Simulation summary

Task: estimate the GLLB-SC result for a sheet of γ-GaSe (space group R3m) (2 layers).
Answer: electron effective mass 0.16 m_e

Q: What does DFT-PBE give for Zr incorporated on the Y sublattice in half-Heusler yttrium platinum antimonide (1 in every 8 substituted)?
A: The calculated largest energy gap near the Fermi level is 0.265 eV and the calculated HOMO-LUMO gap is 0.000 eV.
As measured, undoped YPtSb (F-43m) has a band gap of 0.16 eV (high-temperature resistivity).

Task: estimate the DFT-PBEsol result for D022-TiGa₃.
Answer: near-Fermi-level density of states (DOS, window half-width ≈ 0.4 eV) 0.376 states/eV per atom

Q: What does DFT-PBEsol give for C3 Ge1 Si3 Sn1 (space group No. 160)?
A: The C33 is 321.1 GPa and the C44 is 29.98 GPa.

Task: estimate the r²SCAN+D3(BJ) result for a free-standing 2D crystal of tin zinc oxide (Sn₃ZnO₄) (space group No. 25) (number of layers: 3) (remark: doubtful).
Answer: conduction band minimum below the vacuum level 2.79 eV

Q: What does DFT-PBEsol give for the (0001) facet of lithium silver phosphide (Li₂AgP) (space group No. 194) (d_slab = 11.5 Å)?
A: The surface energy is 0.56 J m⁻².

Q: What does WC give for a neutral vacant Se site in a sheet of Hf1 S1 Se1 (36-site supercell, all Δμ = 0 relative to the elemental phases) (remark: doubtful: it includes the strain energy of another functional's geometry)?
A: The E_f is 3.05 eV.

Task: estimate the PET-MAD-S 1.6 (machine-learned potential) result for zinc-blende InP (space group F-43m).
Answer: cell volume per atom 25.7 Å3/atom
In the lab, it shows a volume of 25.27 Å³/atom (diffraction).

Task: estimate the SCAN result for the (001) surface of rock-salt LiBr (space group Fm-3m) (8.1 Å film) (remark: doubtful: it includes the strain energy of another functional's geometry).
Answer: surface energy 0.16 J m⁻²

Task: estimate the MACE-MPA-0 (machine-learned potential) result for B4 Li1 Na7 O10 (space group No. 1).
Answer: cell volume per atom 11.7 Å3/atom

Q: What does DFT-PBEsol give for Al3 As1 In1 Sb3 (space group No. 160)?
A: The D_calc is 4.577 g/cm3, the average distance from each atom to its closest neighbor is 2.590 Å, the unit-cell edge length a is 8.667 Å, the c lattice constant is 10.64 Å, the mean Al–neighbor distance (4 nearest neighbors) is 2.628 Å and the mean In–neighbor distance (4 nearest neighbors) is 2.748 Å.

Q: What does DFT (LDA) give for the cubic zirconium oxide sulfide (001) surface (d_slab = 5.6 Å)?
A: The calculated energy band gap is 2.20 eV.

Task: estimate the DFT-PBEsol result for the Pt-Cd-In-Zn compound Pt₂Cd₃InZn₂ (space group No. 107).
Answer: D_calc 11.56 g/cm3, average distance from each atom to its closest neighbor 2.783 Å, unit-cell edge length a 4.995 Å, c lattice constant 11.20 Å, mean Cd–neighbor distance (10 nearest neighbors) 2.849 Å and mean In–neighbor distance (10 nearest neighbors) 2.858 Å

Q: What does DFT (r2SCAN) give for Nd2CuO4 (space group I4/mmm)?
A: The cell volume per atom is 13.2 Å3/atom.
As measured, Nd2CuO4 (I4/mmm) has a volume of 13.57 Å³/atom (293 K, diffraction).

Task: estimate the r²SCAN0 result for WMoSe4 (space group Pmma).
Answer: calculated largest energy gap near the Fermi level 2.071 eV and calculated HOMO-LUMO gap 2.071 eV
When Mo0.5W0.5Se2 (monolayer, P63/mmc) is measured, the optical gap is 1.57 eV (monolayer, 300 K, photoluminescence).

Task: estimate the DFT (LDA) result for the (001) facet of Cu-Au compound CuAu₂ (space group No. 15) (d_slab = 11.4 Å) (remark: doubtful: it includes the strain energy of another functional's geometry).
Answer: surface energy 1.55 J m⁻²

Q: What does PET-OMAD-S (machine-learned potential) give for the neutral H interstitial in barium silver selenide (BaAg₂Se₂) (space group No. 139) (25-site supercell, all Δμ = 0 relative to the elemental phases)?
A: The E_f is 1.21 eV.

Q: What does optB86b-vdW give for the (11-20) surface of CdSnTe2 (space group R-3m) (8.9 Å film)?
A: The IP is 4.76 eV.

Task: estimate the DFT-PBE result for the corundum-type indium sulphide (101̄1) surface (d_slab = 11.0 Å).
Answer: surface energy 0.23 J m⁻²

Task: estimate the DFT-PBEsol result for Ge1 Mg1 O6 Sn1 Zn1 (space group No. 146).
Answer: directionally averaged hole effective mass (harmonic mean) 2.204 m_e, Hill shear modulus 75.69 GPa, Young's modulus (Voigt–Reuss–Hill average) 197.1 GPa, C11 322.0 GPa, C12 140.2 GPa and C13 89.08 GPa

Q: What does HSE06@PBE give for a sheet of α-GeSe (space group Pnma) (4 layers)?
A: The conduction band minimum below the vacuum level is 3.52 eV.
In experiments on GeSe (Pnma), the electron affinity is 4.27 eV (ionisation energy less the band gap).

Q: What does DFT (LDA) give for the thallium gallium selenide (100) surface (space group No. 140) (d_slab = 15.6 Å)?
A: The average distance from each atom to its closest neighbor is 2.603 Å, the slab thickness between the outermost nuclei is 14.26 Å and the minimum interatomic distance is 2.390 Å.

Task: estimate the DFT (r2SCAN) result for Ga incorporated on the Si sublattice in hexagonal tantalum disilicide (dopant: Ga, 16.7%).
Answer: near-Fermi-level density of states (DOS, window half-width ≈ 0.4 eV) 0.234 states/eV per atom

Task: estimate the DFT-PBEsol result for sodium aluminum phosphide (Na₃AlP₂) (space group No. 15).
Answer: unit-cell edge length a 9.026 Å, b lattice parameter 13.20 Å and c lattice constant 6.008 Å